We ran r2SCAN+rVV10 on metamunirite (sodium metavanadate) and found that its volume is 13 Å³/atom. Experimentally, NaVO3 (Pnma) has a volume of 13.85 Å³/atom (diffraction).
We ran r2SCAN+rVV10 on MnIn36Te18Se17 (P3m1) and found that its volume is 32 Å³/atom.
When Sb1 Te2 (P-3m1) is calculated with r2SCAN+D4, the volume is 32 Å³/atom.
We ran r2SCAN+rVV10 on Sr2P2O7 (Pnma) and found that its volume is 14 Å³/atom. Experimentally, Sr2P2O7 (Pnma) has a volume of 14.34 Å³/atom (diffraction).